DFT results

MgSc4InC2 (P-6m2) was studied in vdW-DF-cx, where its calculated energy gap equals 0.00 eV.
F3 Sb1 (Ama2) was studied in r2SCAN+rVV10 (remark: doubtful: it relaxed to a cell whose proportions differ from the given one's by over 8%), where its cell volume per atom equals 15.0 Å^3/atom. When it is measured, the volume is 16.76 Å³/atom (diffraction).
Within DFT-PBEsol, Ge1 S4 Si1 (P2221) is found to have an energy relative to the I-4 ordering of 3.212 meV/atom.
Hf1 In2 Rh4 Si1 (P4/mmm) (+2% isotropic strain within the (001) plane) was studied in r2SCAN-L, where its average DOS within approximately ±0.2 eV of the Fermi level equals 0.608 states/eV per atom.
Within EV93, Ba1 H5 Rh1 Sr1 (Imm2) ([100] axis strained uniaxially by -2.4%) is found to have a calculated energy gap of 0.74 eV.
MoB3 (R-3m) was studied in DFT-PBEsol, where its cell volume per atom equals 8.4 Å^3/atom.
Within TASK, graţianite (MnBi2S4) (moments aligned ferromagnetically) is found to have a net magnetization of 0.71 μB/atom.
Mg1 Mn1 Nb6 (Pm-3) ([111] axis strained uniaxially by -2.4%) was studied in LDA (VWN) (remark: doubtful: the average over energy may be far from the value at the Fermi level itself, and can even change the other way), where its average DOS within approximately ±0.2 eV of the Fermi level equals 0.768 states/eV per atom.